First-principles data

compound & space group & case & measured & method & remark & result \\
\hline
In$_2$GaSb$_3$ & P$\bar{3}$m1 & - & - & LDA & - & density of states within about 0.2 eV of the Fermi level 0.607 states/eV per atom \\
Zn$_2$SnGeO$_6$ & R3 & - & - & RPBE & - & hole mass (harmonic mean over directions) 2.463 m_e \\
InGaN$_2$ & P4/mmm & at 20 GPa & - & TPSS & - & volume 10.5 Å³/atom \\
Al$_4$SeS$_3$ & P3m1 & on the lattice of Ga4SeS3 & - & GW (G0W0@PBE) & - & theoretical band gap 2.02 eV \\
CsCl-type ScCd & - & - & - & LDA & - & formation energy -0.36 eV/atom \\
La$_2$TaNbO$_8$ & P2 & +1% uniaxial strain along [001] & - & PBEsol & - & mean electron effective mass 2.32 m_e \\
Cu3Au-type Pt$_3$In & - & +1.6% biaxial strain in the (111) plane & - & r2SCAN & - & density of states at the Fermi level 0.742 states/eV per atom; mean Fermi velocity 4.131 10⁵ m/s \\
potassium metaarsenite (KAsO$_2$) & Pbcm & -2% biaxial strain in the (100) plane & - & PBEsol & - & static dielectric constant 7.1 \\
boron nitride (BN) & Fmm2 & -3% uniaxial strain along [010], other dimensions held & unstrained BN (hexagonal, AA' stacking, P63/mmc): highest zone-centre phonon = 1366 cm⁻¹ (Raman spectroscopy) & rev-vdW-DF2 & without LO-TO splitting & highest zone-center phonon frequency 1348 cm-1 \\
Rb$_2$PbSnF$_6$ & P4/mmm & - & - & r2SCAN & - & theoretical smallest direct gap 2.347 eV \\
HfSn3Se8 & I-42m & - & - & SCAN & doubtful: it includes the strain energy of another functional's geometry & formation energy -0.43 eV/atom \\
niobium mononitride (NbN) & P$\bar{6}$2m & - & NbN (Fm-3m): volume = 10.52 Å³/atom (diffraction) & PW91 & - & volume 11.6 Å³/atom \\
LiSrTiH$_6$ & F$\bar{4}$3m & - & - & r2SCAN & doubtful: it includes the strain energy of another functional's geometry & formation energy -0.27 eV/atom \\
CoPdSi2 & P21 & - & - & PBEsol & - & shortest distance from Si to its first shell of neighbours 2.344 Å; longest distance from Si to its first shell of neighbours 2.984 Å \\
BiInN2 & P4/mmm & - & - & PET-MAD-S 1.6 (machine-learned potential) & - & shear modulus (Hill average) 83.98 GPa; Young's modulus (Hill average) 212.6 GPa; elastic constant C11 261.0 GPa; elastic constant C12 94.24 GPa; elastic constant C13 96.42 GPa; elastic constant C33 267.4 GPa \\
CdHgSTe & R3m & -3% biaxial strain in the (0001) plane & - & Stillinger-Weber (force field) & without LO-TO splitting & highest zone-center phonon frequency 342 cm-1 \\
CoZnTe$_2$ & P$\bar{4}$m2 & +1.5% biaxial strain in the (001) plane & - & PBEsol & - & highest zone-centre vibration of the computed cell 239.4 cm⁻¹; largest spin moment on one atom 1.641 μB; energy relative to the unstrained cell 2.063 meV/atom; mean in-plane stress, positive in tension 0.857 GPa \\
SnSi$_2$Ge$_3$ & Imm2 & -1.2% biaxial strain in the (001) plane & - & PBE & - & energy relative to the unstrained cell 2.696 meV/atom; mean in-plane stress, positive in tension -1.497 GPa \\
Sn$_7$Ge$_3$Si$_6$ & Pm & +1.5% biaxial strain in the (010) plane & - & r2SCAN & - & theoretical band gap 0.00 eV \\
Ca$_2$TiRuO$_6$ & I4/m & - & - & r2SCAN & - & volume 11.3 Å³/atom \\
PbZn2PBi & P4mm & - & - & PBE & - & formation energy 0.09 eV/atom \\
MnCoNi$_2$ & F$\bar{4}$3m & - & - & PBE & - & net magnetic moment 1.46 μB/atom \\
hcp cadmium metal & P6$_3$/mmc & +2.25% uniaxial strain along [11-20] & unstrained Cd (P63/mmc): volume = 21.59 Å³/atom (diffraction) & PBEsol & - & volume 21.0 Å³/atom \\
K$_4$Ni$_2$O$_5$ & P2$_1$/c & - & - & r2SCAN & - & largest spin moment on one atom 1.740 μB \\
rock-salt tantalum monocarbide & Fm$\bar{3}$m & +3% uniaxial strain along [001] & - & r2SCAN & doubtful & energy relative to the unstrained cell 21.26 meV/atom \\
CsLi$_3$S$_2$ & P$\bar{3}$m1 & +1% biaxial strain in the (0001) plane & - & PBE & - & volume 33.9 Å³/atom \\
β-germanium(IV) nitride & - & +2.25% uniaxial strain along [1-100] & - & PET-OMAD-S (machine-learned potential) & - & energy relative to the unstrained cell 4.019 meV/atom; uniaxial stress, positive in tension 4.728 GPa \\
silver indium diselenide (AgInSe$_2$) & I4$_1$/amd & - & AgInSe2 (I-42d): volume = 27.27 Å³/atom (diffraction) & LDA & - & volume 21.5 Å³/atom \\
zirconium(IV) chloride (ZrCl$_4$) & P2/c & -2.4% biaxial strain in the (010) plane & ZrCl4 (P2/c): a = 6.361, b = 7.407, c = 6.256 Å (X-ray diffraction, on the paper's own axes); unstrained ZrCl4 (P2/c): density = 2.8 g/cm³ (298 K) & PBE+D3(BJ) & - & lattice constant a 6.173 Å; lattice constant b 7.559 Å; lattice constant c 6.059 Å; density 2.889 g/cm³; mean distance to the nearest neighbour 2.388 Å; shortest distance from Zr to its first shell of neighbours 2.323 Å \\
Mg$_2$TiSiO$_6$ & R3 & - & - & MACE-MPA-0 (machine-learned potential) & - & lowest optical phonon at the zone centre (negative if imaginary) 218.2 cm⁻¹ \\
Sr$_3$CuFe$_2$O$_6$ & P4/mmm & +1.6% biaxial strain in the (001) plane & - & PBEsol & - & density of states within about 0.4 eV of the Fermi level 0.408 states/eV per atom; spin polarisation near the Fermi level -60.96 %; largest spin moment on one atom 2.737 μB; mean in-plane stress, positive in tension 3.427 GPa \\
beta-Si3N4 & P63/m & +1.6% biaxial strain in the (11-20) plane & unstrained Si3N4 (P63/m): volume = 10.42 Å³/atom (diffraction) & PET-OMAD-S (machine-learned potential) & - & volume 10.7 Å³/atom \\